compound & symmetry & functional & result & experimental value \\
\hline
RbAu(SeO4)2 & C2/m, monoclinic & r2SCAN & r2SCAN high-frequency relative permittivity 3.43 & - \\
NaBeH3 & Pnma, orthorhombic & HSE06, of the electrons alone, at long wavelengths & optical birefringence 0.070; refractive index (RI) 1.662 & - \\
AcZn3N3 & P6_3/m, hexagonal & HSE06 & formation energy per atom -0.3 eV atom⁻¹ & - \\
HfSiS & P4/nmm, tetragonal & PBEsol & calculated Eg 0.0 eV & band gap = 0 eV (PbFCl-type tetragonal, metallic, no gap) \\
SrAg2I4 & I422, tetragonal & r2SCAN+rVV10 & volume per atom 35 A^3/atom & - \\
Na2HgO2 & I4/mmm, tetragonal & r2SCAN+rVV10 & magnetization M 0.0 μ_B/atom & - \\
Cd3IBr5 & Pmn2_1, orthorhombic & HSE06 with spin-orbit coupling & HSE06 band gap including spin-orbit coupling 2.57 eV; spin splitting at the top of the valence band with the HSE06 hybrid functional 105 meV; Rashba parameter at the valence band maximum (HSE06) 1.14 eV Å; HSE06 VB-edge uniaxial spin fraction 100 %; overall proportion of VBM spin polarization along one axis from HSE06 100 %; CBM spin splitting (HSE06) 0.000 meV & - \\
sulvanite Cu3VS4 & P-43m, cubic & r2SCAN+rVV10 & lowest optical phonon frequency at Γ 92 cm⁻¹; highest phonon frequency 459 cm⁻¹ & - \\
Mg2Ga2Se5 & Imm2 & r2SCAN & Fröhlich electron–LO-phonon coupling constant α for the conduction band 0.60; large-polaron binding energy Ep (electrons) 19.8 meV; Fröhlich coupling constant for holes 1.55; large hole polaron binding energy 52.8 meV; optical dielectric constant entering the Fröhlich polaron model 5.50; static dielectric constant ε0 in the Fröhlich polaron model 8.5 & - \\
TiRu3 & Pm-3m, cubic & r2SCAN & magnetization M 0.0 μ_B/atom & - \\
HgF & I4/mmm & an independent-particle absorption spectrum (r2SCAN, shifted to HSE06's gap) & electronic contribution to the relative permittivity at the independent-particle level 4.38; calculated optical absorption edge minus bandgap 1.18 eV & - \\
NaSr2AuO4 & P4/mmm & r2SCAN & magnetization M 0.0 μ_B/atom & - \\
LiAsF6·3H2O & P6_3mc, hexagonal & HSE06 & calculated Eg 6.3 eV & - \\
CaNbOF5 & I4mm, tetragonal & HSE06 & calculated Eg 6.3 eV & - \\
cubic Laves phase LaAl2 & Fd-3m, cubic & linear response in PBEsol & λ 0.63 & - \\
TiMoB4 & Immm & PBEsol & crystallographic density Dx 6.13 g cm⁻³; density of states at the Fermi energy 0.32 per eV per atom & - \\